Within PBEsol, Sc2GaAlS6 (R3) is found to have a cell parameter a of 6.291 Å and a lattice parameter c of 16.77 Å.
Within PBEsol, a Co_Fe center in sodium iron arsenide (NaFeAs) (P4/nmm) (1/8 substitution) is found to have a cell parameter a of 3.875 Å, a lattice parameter c of 6.813 Å, a mean dopant-site bond length (CN = 4) of 2.320 Å and a relative change in volume per atom of -0.094 %.
A sheet of Ga2SeS was studied in PBE, where its cell parameter a equals 6.458 Å and its thickness between the outermost atoms equals 4.921 Å.
Within PBE, a B_C center in Hf2ZrCN (R3m) (14.3% B substitution) is found to have a cell parameter a of 3.292 Å, a lattice parameter c of 23.66 Å, a mean dopant-site bond length (CN = 6) of 2.336 Å and a relative change in volume per atom of 0.677 %.
NiCu (C2/m) was studied in PBE, where its cell parameter a equals 8.345 Å, its unit-cell parameter b equals 2.520 Å, its lattice parameter c equals 4.388 Å, its theoretical density equals 8.932 g cm⁻³, its avg. NN distance r_NN equals 2.480 Å and its angle β between the conventional lattice vectors a and c equals 99.96 degrees.
Zn substituting for Pd in B2 MnPd (Pm-3m) (1 in 16) was studied in PBEsol, where its cell parameter a equals 3.051 Å, its mean dopant-site bond length (CN = 8) equals 2.632 Å and its relative change in volume per atom equals 0.000 %.
Within PBEsol, tetratantalum hafnium pentacarbide (HfTa4C5) (C2/m) is found to have a cell parameter a of 10.49 Å, a unit-cell parameter b of 3.161 Å, a lattice parameter c of 7.747 Å, a theoretical density of 14.30 g cm⁻³, an avg. NN distance r_NN of 2.221 Å and an angle β between the conventional lattice vectors a and c of 119.5 degrees.
Within PBEsol, Cd3HgTe4 (R3m) is found to have a cell parameter a of 4.598 Å and a lattice parameter c of 44.97 Å.
GaSn (I-4m2) was studied in PBE, where its cell parameter a equals 5.537 Å and its lattice parameter c equals 3.129 Å.
Within PBE, an O_N center in Ti2CN (R-3m) (25% O substitution) is found to have a cell parameter a of 3.033 Å, a lattice parameter c of 14.95 Å, a mean dopant-site bond length (CN = 6) of 2.201 Å and a relative change in volume per atom of 0.473 %.
Within PBE, Ti3CN2 (P-3m1) is found to have a cell parameter a of 3.023 Å and a lattice parameter c of 7.411 Å.
A Ta_Nb center (next to 2 C and 4 N) in Ti3Nb2CN4 (Cm) (1/6 substitution) was studied in r²SCAN, where its cell parameter a equals 10.15 Å, its unit-cell parameter b equals 3.059 Å, its lattice parameter c equals 7.513 Å, its mean dopant-site bond length (CN = 6) equals 2.175 Å and its relative change in volume per atom equals -0.101 %.
PbCdS2 (R-3m) was studied in PBEsol, where its cell parameter a equals 3.999 Å, its lattice parameter c equals 19.53 Å, its theoretical density equals 7.067 g cm⁻³, its avg. NN distance r_NN equals 2.779 Å and its min. internuclear distance equals 2.729 Å.
Within rev-vdW-DF2, SnBiSbS4 (R3m) is found to have a cell parameter a of 4.009 Å, a lattice parameter c of 37.84 Å, a theoretical density of 5.463 g cm⁻³, an avg. NN distance r_NN of 2.787 Å and a mean interlayer distance of 12.61 Å.
Within PBE, a sheet of As4Se3S3 (remark: doubtful) is found to have a cell parameter a of 4.545 Å.
When AlTaO4 (C2/m) is measured, a = 12.135, b = 3.776, c = 6.449 Å (database entry for the structure in Z. Anorg. Allg. Chem. 596, on the paper's own axes). When AlTaO4 (alumotantite, Pbcn) is measured, the density is 7.47 g/cm³. Within PBE, aluminum tantalate (AlTaO4) (C2/m) is found to have a cell parameter a of 12.28 Å, a unit-cell parameter b of 3.819 Å, a lattice parameter c of 6.518 Å, a theoretical density of 6.199 g cm⁻³, an avg. NN distance r_NN of 1.884 Å and an angle β between the conventional lattice vectors a and c of 107.7 degrees.
In the lab, Si3N4 (Fd-3m) shows a = 7.738 Å (γ, spinel). γ-silicon nitride was studied in r²SCAN, where its cell parameter a equals 7.731 Å.
Within PBE, Ge2Si3C3Sn2 (R3m) is found to have a cell parameter a of 3.627 Å, a lattice parameter c of 45.20 Å, a theoretical density of 4.865 g cm⁻³, an avg. NN distance r_NN of 2.107 Å and a min. internuclear distance of 1.893 Å.
Br substituting for Te in ZrTe2 (P-3m1) (under -0.75% of biaxial strain in the (0001) plane, 1 in 18) was studied in PBE+D3(BJ), where its cell parameter a equals 3.846 Å, its lattice parameter c equals 6.581 Å, its mean dopant-site bond length (CN = 3) equals 2.802 Å and its relative change in volume per atom equals 0.231 %.
A Sn_Ga center in IGZO (InGaZnO4) (R3m) (1/4 substitution) was studied in PBEsol, where its cell parameter a equals 3.361 Å, its lattice parameter c equals 25.96 Å, its mean dopant-site bond length (CN = 5) equals 2.035 Å and its relative change in volume per atom equals 3.668 %.
Experimentally, TiSi2 (Cmcm) has a = 3.55, b = 13.49, c = 3.55 Å (film, X-ray diffraction, on the paper's own axes). C49 TiSi2 (Cmcm) was studied in PBEsol, where its cell parameter a equals 3.518 Å, its unit-cell parameter b equals 13.35 Å and its lattice parameter c equals 3.556 Å.
Experiment gives K3P (P63/mmc) a = 5.69, c = 10.05 Å (Na3As type). K3P (P63/mmc) was studied in LDA, where its cell parameter a equals 5.490 Å and its lattice parameter c equals 9.704 Å.
A Ta_Zr center in CdZrCSe (P3m1) (1/9 substitution) was studied in PBE, where its cell parameter a equals 4.020 Å, its lattice parameter c equals 6.613 Å, its mean dopant–nearest-neighbour distance equals 1.884 Å and its relative change in volume per atom equals -0.706 %.
Within PBEsol, a sheet of tin disulfide (SnS2) is found to have a cell parameter a of 3.646 Å, an avg. NN distance r_NN of 2.570 Å, a thickness between the outermost atoms of 2.949 Å and a mean nearest-neighbour (NN) distance of tin for a coordination number of 6 of 2.570 Å.